DFT results

crystal  symmetry  functional  result  lab value
MnSb2F12  R-3  r2SCAN+U  average volume per atom 14 Å³ per atom  MnSb2F12 (P-1): volume = 14.37 Å³/atom (diffraction)
Cr₂H(NH₂)₅  P1  r2SCAN  average volume per atom 9 Å³ per atom  -
Ca3AsN  Pnma  an optimally tuned hybrid (PBE-based, with a spin-orbit correction)  min. direct gap minus Eg (optimally tuned hybrid DFT) 0.00 eV  -
rubidium manganese chromium telluride RbMnCrTe₂  I-4m2  r2SCAN  total magnetic moment per atom 0.0 Bohr magnetons per atom  -